Computed values

## hexagonal Na3P
r2SCAN meta-GGA results
gap slope with pressure: 110 meV/GPa
computed gap slope with log volume: -3.01 eV
computed least direct gap slope with log volume: -3.01 eV
hydrostatic bulk modulus: 27.3 GPa
observed: bulk modulus 26.5 GPa (hexagonal Na3As-type, powder, 300 K, XRD pressure-volume data)

## Y2I2Cl [C2/m]
r2SCAN+rVV10 results
energy above hull: 41 meV/atom
cohesive energy: 4.18 eV/atom
density: 4.55 g/cm³
formation energy with spin-orbit coupling: -1.592 eV/atom

## LaMg3Rh4 [P4/mmm]
r2SCAN meta-GGA results
interband ε2 (3 eV): 11
interband ε2 (5 eV): 7.8

## Rb2Pd3Se4 [Fmmm]
r2SCAN+rVV10 shifted to the HSE06 gap results
refractive index at 589 nm (along a): 3.11
refractive index at 589 nm (along b): 3.21
refractive index at 589 nm (along c): 3.93

## SrAu2P4 [Fddd]
r2SCAN meta-GGA results
hole mass (along a): 0.16 m_e
hole mass (along b): 0.26 m_e

## RbLi2Br2Cl [Cmcm]
r2SCAN+rVV10 results
field gradient Vzz (Cl): -2.24 ×10²¹ V/m²
field gradient's asymmetry (Cl): 0.39
quadrupole coupling size (Cl): 4.43 MHz
highest NQR line (Cl): 2.27 MHz

## Mg5ZnIn6 [Immm]
r2SCAN meta-GGA results
permittivity at 633 nm (ε1): -33
permittivity at 633 nm (ε2): 27

## SrSnSe2 [P2_1/m]
r2SCAN+SOC results
valence spin splitting: 0.00 meV
valence spin splitting coefficient α: 0.00 eV Å
conduction spin splitting: 0.00 meV
conduction spin splitting coefficient α: 0.00 eV Å

## SrLaScO4 [I4mm]
r2SCAN shifted to the HSE06 gap results
refractive index at long wavelengths: 1.99
electronic permittivity: 3.96
refractive index at 589 nm: 2.03
birefringence at long wavelengths: 0.035
birefringence at 589 nm: 0.035
Abbe number: 37

## Sr2In3Sn2 [C2/m]
r2SCAN meta-GGA results
interband ε2 (0.5 eV): 56
interband ε2 (0.75 eV): 38
interband ε2 (1 eV): 30
interband ε2 (1.25 eV): 29
interband ε2 (1.5 eV): 26
interband ε2 (2 eV): 25

## Nb2W3Mo2 [C2/m]
r2SCAN meta-GGA results
states at the Fermi level: 0.45 per eV per atom

## RbSrLaBr6 [P-31c]
r2SCAN+SOC results
r2SCAN gap with the coupling: 4.36 eV

## CoAl2Cr3S8 [R3m]
r2SCAN meta-GGA results
mean Bader basin volume (Co): 13.8 Å³
mean Bader basin volume (Al): 5.1 Å³
mean Bader basin volume (Cr): 9.6 Å³
mean Bader basin volume (S): 24.1 Å³

## Rb3Li2PbCl9 [P-3m1]
r2SCAN+rVV10 results
band centre from the valence band top (filled shells, Cl 3p): -1.60 eV

## C22H14O [P-1]
r2SCAN+rVV10 results
electrons per atom (filled shells, C 2p): 2.8
band centre from the valence band top (filled shells, C 2p): -4.97 eV
electrons per atom (filled shells, H 1s): 0.7
band centre from the valence band top (filled shells, H 1s): -6.08 eV
electrons per atom (filled shells, O 2p): 4.2
band centre from the valence band top (filled shells, O 2p): -5.82 eV

## Y2Co2Si [C2/c]
r2SCAN meta-GGA results
field gradient Vzz (Si): -2.03 ×10²¹ V/m²
field gradient's asymmetry (Si): 0.37